Computed values

## Rb2MgClBr3 (100) surface (space group Immm), 12.5 Å film
HSE12+SOC results
remark: doubtful: it includes the strain energy of another functional's geometry
surface energy: 0.2 J/m2

## La5Ir2Zn5 (100) surface (space group C2/m), 5.7 Å film
DFT-HSE06 results
remark: doubtful: it includes the strain energy of another functional's geometry
surface energy: 0.9 J/m2

## pyrite-type PdN2 (001) surface, 4.8 Å film
DFT-PBEsol results
remark: doubtful: the cells may differ in a second way, such as a distortion that only some of them made, so their differences needn't come from the stated change
surface energy: -0.2 J/m2

## face-centered cubic Pt (110) surface, 9.7 Å film
DFT-r2SCAN results
surface energy: 2.1 J/m2
measured: Pt (Fm-3m): mean surface energy 2.49 J/m² (by extrapolating the liquid's surface tension to 0 K)

## Ca2MgS3 (100) surface (space group Immm), 11.6 Å film
WC results
surface energy: 1.1 J/m2

## LaPd2SbP (100) surface (space group P4/nmm), 8.9 Å film
DFT-r2SCAN results
surface energy: 0.9 J/m2

## A-type Y2O3 (10-11) surface (space group P-3m1), 5.5 Å film
r2SCAN+D3(BJ) results
surface energy: 1.9 J/m2
measured: Y2O3 (cubic, Ia-3): mean surface energy 1.66 J/m² (surface enthalpy)

## Nb2CSi (11-20) surface (space group P6_3/mmc), 6.4 Å film
rev-vdW-DF2 results
remark: doubtful: it includes the strain energy of another functional's geometry
surface energy: 2.7 J/m2

## chalcopyrite AgInSe2 (110) surface (space group I-42d), 8.6 Å film
WC results
remark: doubtful: it includes the strain energy of another functional's geometry
surface energy: 0.3 J/m2

## HfTaGe (001) surface (space group I4/mmm), 14.6 Å film
SOGGA results
remark: doubtful: it includes the strain energy of another functional's geometry
surface energy: 2.0 J/m2

## Sc6GeSe2S3 (010) surface (space group C2/m), 5.6 Å film
DFT-PBEsol results
surface energy: 1.0 J/m2

## MgCdS2 (space group Pna21), (100) surface, 7.1 Å film
DFT-PBEsol results
surface energy: 0.5 J/m2

## Ba4PBiO (space group I4mm), (100) surface, 7.7 Å film
DFT-HSE06 results
remark: doubtful: it includes the strain energy of another functional's geometry
surface energy: 0.6 J/m2

## Cd5SSe3Te (11-20) surface (space group R3m), 6.5 Å film
PBEsol+D3 results
remark: doubtful: it includes the strain energy of another functional's geometry
surface energy: 0.5 J/m2

## CoCu5Sn6 (11-20) surface (space group R-3), 3.5 Å film
DFT-r2SCAN results
surface energy: 0.8 J/m2

## Ti3Ir (110) surface (space group Fm-3m), 8.8 Å film
DFT-HSE06 results
remark: doubtful: it includes the strain energy of another functional's geometry
surface energy: 2.1 J/m2